Simulation summary

Crystal	Space group	expt.	Method	Result
monoclinic MoCa3O6	P21/c, No. 14	-	HSEsol	calculated least direct gap 4.13 eV; density 4.17 g/cm³; energy above competing phases 13 meV/atom
monoclinic HfLi2O3	C2/c, No. 15	-	HSE06	calculated least direct gap 6.10 eV; calculated band gap with spin-orbit coupling 5.99 eV
PbGeS2	Pmc21	-	HSE06	calculated least direct gap 1.80 eV; calculated band gap with spin-orbit coupling 1.14 eV
rhombohedral AlGaO3	R32, No. 155	AlGaO3 (alloy, R-3c): band gap = 6.45 eV (film, XPS energy-loss onset)	HSE06	calculated least direct gap 6.18 eV
monoclinic CdSb2Se4	C2/m, No. 12	-	HSE06	calculated least direct gap 1.52 eV; calculated band gap with spin-orbit coupling 1.35 eV
CdZn3Se4	P-43m	CdZn3Se4 (alloy, F-43m): band gap = 2.46 eV (film, 15 K, photoluminescence)	HSE06	calculated least direct gap 2.05 eV; calculated band gap with spin-orbit coupling 1.91 eV; density 5.29 g/cm³; energy above competing phases 13 meV/atom
orthorhombic InLiTeS	I212121, No. 24	-	HSE06	calculated least direct gap 2.48 eV
CuBS2	I-42d	band gap = 3.61 eV (powder, UV-Vis diffuse reflectance)	HSE06	calculated least direct gap 2.74 eV
tetragonal SnIn4Se8	P-4, No. 81	-	HSE06	calculated least direct gap 1.56 eV; calculated band gap with spin-orbit coupling 1.45 eV
orthorhombic MnNiCuO4	Imma, No. 74	-	r2SCAN+U	calculated least direct gap 0.92 eV
monoclinic Cd2Rb2TeO6	C2/m, No. 12	-	HSE06	calculated least direct gap 3.37 eV
orthorhombic Cu2GeTe2Se	Cmc21, No. 36	-	HSE06	calculated least direct gap 0.59 eV
tetragonal SiAs4Se8	P-4, No. 81	-	HSE06	calculated least direct gap 2.02 eV
Zn5TeSe4	I-4	-	r2SCAN	calculated least direct gap 1.78 eV
Lu2UO6	P2/c	-	HSE06	calculated least direct gap 2.93 eV
orthorhombic Li2GeO3	Cmc21, No. 36	optical gap = 6.0 eV	HSE06	calculated least direct gap 5.75 eV; calculated band gap with spin-orbit coupling 5.70 eV
cubic Ca3SbN	Pm-3m, No. 221	-	r2SCANh	calculated least direct gap 1.22 eV; calculated band gap with spin-orbit coupling 1.10 eV; density 3.73 g/cm³; energy above competing phases -144 meV/atom
Cu2HgGeTeS3	Cm	-	HSE06+D3	calculated least direct gap 1.02 eV; calculated band gap with spin-orbit coupling 0.97 eV; density 6.13 g/cm³; energy above competing phases 53 meV/atom
Ba3SiO	Pnma	band gap = 0.62 eV (orthorhombic inverse perovskite, ceramic, 300 K, diffuse reflectance)	HSE06	calculated least direct gap 0.60 eV; calculated band gap with spin-orbit coupling 0.60 eV
monoclinic PtLaO3	P21/c, No. 14	-	HSE06	calculated least direct gap 2.52 eV
monoclinic NbCoO4	C2/m, No. 12	-	HSE06	calculated least direct gap 3.37 eV
zinc-blende InAs	F-43m	band gap = 0.36 eV (zincblende, 298 K)	HSE06	calculated least direct gap 0.43 eV
Mg2ZnO3	P-3m1	-	HSE06	calculated least direct gap 5.14 eV
orthorhombic TiCaO3	Pnma, No. 62	smallest direct gap = 3.5 eV (orthorhombic perovskite, Gamma-Gamma, approximate), density = 4 g/cm³ (perovskite, specific gravity)	HSE06	calculated least direct gap 3.95 eV; density 4.08 g/cm³; energy above competing phases -16 meV/atom